InGaN2 (P3m1) (+0.75% biaxial strain in the (0001) plane) was studied in r2SCAN, where its cell volume per atom equals 14 Å³/atom.
Within r2SCAN, GaScN2 (R-3m, #166) is found to have a cell volume per atom of 10 Å³/atom.
Within BLYP, TiAgAl2 (R3m) is found to have a cell volume per atom of 18 Å³/atom.
Within PET-MAD-S 1.6 (machine-learned potential), Ta4CN (P312, #149) ((11-20) biaxial strain, ε = +0.8%) is found to have a cell volume per atom of 14 Å³/atom.
zinc-blende MnN ((110) biaxial strain, ε = +1%) was studied in PBE, where its cell volume per atom equals 10 Å³/atom.
Within MACE-MPA-0 (machine-learned potential), Ga5AlN5P (P3m1) is found to have a cell volume per atom of 13 Å³/atom.
Mo2S2SeTe (P3m1, #156) was studied in rVV10, where its cell volume per atom equals 21 Å³/atom.
Within r2SCAN+rVV10, SnNbS4 (P-6m2, #187) is found to have a cell volume per atom of 21 Å³/atom.
AlTi2S4 (Fd-3m, #227) (under 9 GPa pressure) was studied in PBEsol, where its cell volume per atom equals 17 Å³/atom.
Al2GaN3 (P3m1, #156) (uniaxially strained by +1% along [0001]) was studied in PBEsol, where its cell volume per atom equals 11 Å³/atom.
Within PBEsol, AlY3N4 (I4/mmm, #139) (Immm ordering, 50% unlike pairs) is found to have a cell volume per atom of 13 Å³/atom.
Within Buckingham (force field), TiO2 (P6222, #180) is found to have a cell volume per atom of 21 Å³/atom. Measurements on TiO2 (P42/mnm) find a volume of 10.39 Å³/atom (300 K, diffraction).
BaVSi3O9 (Cc) was studied in PBE+U, where its cell volume per atom equals 14 Å³/atom.
Within PBE, AuCs2F4 (I4/mmm, #139) is found to have a cell volume per atom of 23 Å³/atom.
Within r2SCAN, Sc4InN5 (Immm) (-1.5% biaxial strain in the (001) plane) is found to have a cell volume per atom of 11 Å³/atom.
Within PET-OMAD-S (machine-learned potential), TiHf3O8 (Amm2, #38) is found to have a cell volume per atom of 11 Å³/atom.
Within SevenNet-0 (machine-learned potential), SnHf2O6 (Immm, #71) is found to have a cell volume per atom of 11 Å³/atom.
SnSiGeO6 (P1) (-4.5% biaxial strain in the (001) plane) was studied in rigid-ion Morse (force field), where its cell volume per atom equals 15 Å³/atom.
NbW (P4/nmm) was studied in PBEsol, where its cell volume per atom equals 16 Å³/atom.
Within PBEsol, NbTaAsP (Imm2, #44) (uniaxially strained by -0.8% along [010]) is found to have a cell volume per atom of 16 Å³/atom.
Within PBE, RbO (Immm) is found to have a cell volume per atom of 23 Å³/atom.
NiAs-type AlP was studied in PET-OMAD-S (machine-learned potential), where its cell volume per atom equals 16 Å³/atom.
Cu2ZnO4 (I41/a) was studied in PBEsol, where its cell volume per atom equals 10 Å³/atom.
Pt5Mo (Cm, #8) ((001) biaxial strain, ε = +2%) was studied in MACE-MPA-0 (machine-learned potential), where its cell volume per atom equals 16 Å³/atom.